compound  symmetry  case  measured  functional  cell volume per atom [A^3/atom]
CsCl-type LiPb  -  -1.2% uniaxial strain along [110]  unstrained LiPb (Pm-3m): volume = 21.84 Å³/atom (diffraction)  revPBE  24
MoNbS3Se  P3m1, trigonal  -  -  PBE+D3(BJ)  19